Calculated properties

crystal; space group; system; theory; atomic volume [A^3/atom]; experimental value
hexagonal ScBN₂; P6̄m2, no. 187; -; rev-vdW-DF2; 10.2; -
orthorhombic Ge₇Si; Cmm2, no. 35; (001) plane strained biaxially by -1%; PET-OMat-S (machine-learned potential); 23.0; -
tetragonal In₃P₂As; I4̄m2, no. 119; -; GFN1-xTB (tight binding); 27.0; -
hexagonal TiCo₆Ge₆; P6/mmm, no. 191; -; PBEsol; 12.5; -
tetragonal Hf₂NbTiO₈; P4̄2m, no. 111; -; PBE; 10.8; -
chalcopyrite silver gallium ditelluride; -; -; PBEsol; 29.8; volume 29.51 Å³/atom (diffraction)
chalcopyrite copper aluminum selenide; -; -; PBE+D3(BJ); 21.4; volume 21.54 Å³/atom (diffraction)
trigonal NbCrCN; P3m1, no. 156; (112̄0) plane strained biaxially by +1%; PBE; 9.9; -
rhombohedral ScInY₂O₆; R3, no. 146; -; PBEsol; 13.1; -
tetragonal TiTaRu₂; P4/mmm, no. 123; P = 4 GPa; PBE; 15.0; -
anatase titanium(IV) oxide; I4₁/amd, no. 141; -; LDA; 11.1; volume 11.17 Å³/atom (diffraction)
orthorhombic tridymite (silicon(IV) oxide); C222₁, no. 20; -; MACE-MPA-0 (machine-learned potential); 15.8; volume 15.08 Å³/atom (diffraction)
tetragonal AsNbS₄; I4̄, no. 82; -; PBEsol; 25.5; -
rhombohedral Cd₆SSe₅; R3, no. 146; -; SevenNet-l3i5 (machine-learned potential); 29.3; -
Ti2VS2Se4; P3m1; -; rev-vdW-DF2; 20.0; -
Nb3TiO8; Cmmm; -; r2SCAN; 11.5; -
GeSb2SeTe3; Imm2; -; PBE; 32.2; -
InGa3TeSe3; P3m1; +2% biaxial strain in the (0001) plane; MACE-MPA-0+D3(BJ) (machine-learned potential); 27.7; -
tetragonal ScNbO₄ (scandium orthoniobate); P4̄m2, no. 115; -; PBEsol; 10.4; -
rhombohedral PdAu; R3̄m, no. 166; (0001) plane strained biaxially by -0.5%; PET-MAD-S 1.6 (machine-learned potential); 16.2; -
trigonal Nb₂SSe₃; P3m1, no. 156; -; GFN1-xTB (tight binding); 16.9; -
InBAsSb; R3m; -; PBE; 23.8; -
akimotoite (magnesium metasilicate); R3̄, no. 148; (0001) plane strained biaxially by -1%; rigid-ion Morse (force field); 9.1; unstrained MgSiO3 (R-3): volume 8.75 Å³/atom (diffraction)
hexagonal MoWS₂Se₂; P6̄m2, no. 187; (0001) plane strained biaxially by +0.75%; GFN1-xTB (tight binding); 18.4; -
hexagonal Zr₅CuPb₃; P6₃/mcm, no. 193; (101̄0) plane strained biaxially by +1%; r2SCAN; 22.2; -
hexagonal Mg₁₀CdPb; P6̄2m, no. 189; -; PET-OMat-S (machine-learned potential); 23.1; -
orthorhombic SnGeO₄; Cmmm, no. 65; (001) plane strained biaxially by -0.75%; rigid-ion Morse (force field); 10.5; -
Cd3AsSb; Cmme; -; PBE; 29.3; -
omega-tungsten diboride; -; -; PET-OMat-S (machine-learned potential); 9.2; volume 8.91 Å³/atom (diffraction)
trigonal BAlAsSb; P3m1, no. 156; -; PBEsol; 20.5; -
trigonal Sc₂InN₃; P3̄m1, no. 164; -; rSCAN; 11.8; -
tetragonal Hf₅Zr₂C₇; I4/mmm, no. 139; (001) plane strained biaxially by -2%; PBEsol; 12.0; -